Calculated properties

## SnGeSi4 [P3m1], -1.5% uniaxial strain along [1-100]
GGA-PBE results
mean transverse strain: 0.332 %

## ordered W0.75Mo0.25O3 [No. 123]
DFT-LDA results
formation energy: -2.4 eV/atom

## SrMgS2 [P4/mmm]
MACE-MPA-0 (machine-learned potential) results
volume: 23 Å³/atom

## In4GaYN6 [No. 8]
r²SCAN results
computed smallest direct gap: 0.991 eV

## CdZn3S4 [P3m1], -1% biaxial strain in the (0001) plane
GGA-PBEsol results
electron effective mass: 0.16 m_e

## Fe3CoPt2 [No. 156]
BLYP results
density of states within about 0.2 eV of the Fermi level: 1.097 states/eV per atom
spin polarisation near the Fermi level: -65.73 %
largest spin moment on one atom: 2.803 μB

## Na2TaNbO6 [R3], +2.25% shear strain between [1-100] and [0001]
MACE-MPA-0+D3(BJ) (machine-learned potential) results
energy relative to the unstrained cell: 0.603 meV/atom
shear stress: 0.654 GPa

## TiW4 [C2/m], -1.5% uniaxial strain along [010]
GGA-PBE results
density of states within about 0.2 eV of the Fermi level: 0.624 states/eV per atom
energy relative to the unstrained cell: 3.270 meV/atom
uniaxial stress, positive in tension: -4.283 GPa

## α-Li3N, +1% (0001) biaxial strain
GGA-PBEsol results
lowest optical phonon at the zone centre (negative if imaginary): -64.68 cm⁻¹

## ordered In0.1Ga0.1Al0.8As [No. 8], +1% (100) biaxial strain
PET-OMat-S (machine-learned potential) results
energy relative to the unstrained cell: 2.050 meV/atom
mean in-plane stress, positive in tension: 1.349 GPa

## CoAgSi2 [No. 31]
AM05 results
density of states within about 0.2 eV of the Fermi level: 0.399 states/eV per atom

## ordered Ge0.5Si0.5O2 [No. 18], +2.4% (100) biaxial strain
HSE06@PBE results
computed smallest direct gap: 4.505 eV

## InGa2AlS6 [R3]
MACE-MPA-0 (machine-learned potential) results
elastic constant C44: 16.36 GPa
Poisson's ratio (Hill average): 0.375
longitudinal speed of sound in a polycrystal: 5.260 km/s
transverse speed of sound in a polycrystal: 2.350 km/s
elastic Debye temperature: 293.8 K

## NaPSeTe [No. 156], pressure: 3 GPa
GGA-PBEsol results
lattice constant a: 4.335 Å
lattice constant c: 6.965 Å
density: 3.817 g/cm³
mean distance to the nearest neighbour: 2.508 Å
shortest distance from Te to its first shell of neighbours: 2.376 Å
longest distance from Te to its first shell of neighbours: 2.376 Å

## C16 Zr2Ni, +0.8% (001) biaxial strain
EAM (force field) results
energy relative to the unstrained cell: 1.001 meV/atom
mean in-plane stress, positive in tension: 1.138 GPa

## PtNi5 [No. 47]
GGA-PBE results
density of states within about 0.2 eV of the Fermi level: 1.638 states/eV per atom
spin polarisation near the Fermi level: -75.36 %
largest spin moment on one atom: 0.689 μB

## ordered W0.5Mo0.5SbCl [No. 187]
rVV10 results
density of states within about 0.2 eV of the Fermi level: 0.906 states/eV per atom
spin polarisation near the Fermi level: 19.34 %
largest spin moment on one atom: 0.395 μB

## PbFCl-type BaFI, ε_[110] = -1.5%, uniaxial
PBE+D3(BJ) results
remark: doubtful: it relaxed to a cell whose proportions differ from the given one's by over 8%
computed band gap: 4.1 eV

## YScInN3 [No. 156]
SevenNet-0+D3(BJ) (machine-learned potential) results
elastic constant C44: 76.46 GPa
Poisson's ratio (Hill average): 0.288
longitudinal speed of sound in a polycrystal: 6.456 km/s
transverse speed of sound in a polycrystal: 3.523 km/s
elastic Debye temperature: 501.6 K

## LiCdPO4 [Pnma]
revPBE results
computed smallest direct gap: 3.551 eV

## BiAsSeTe2, ultrathin sheet, constrained to the BiSbSeTe2 lattice
HSE results
computed band gap: 0.8 eV

## Gd3Rh3Zn8 [No. 71]
PBE+U results
formation energy: -0.5 eV/atom

## BN [No. 187]
DFT-LDA results
volume: 9 Å³/atom
measured: BN (F-43m): volume 5.91 Å³/atom (diffraction)

## Li4CaN2 [I41/amd]
PBE+D3(BJ) results
hole mass (harmonic mean over directions): 3.295 m_e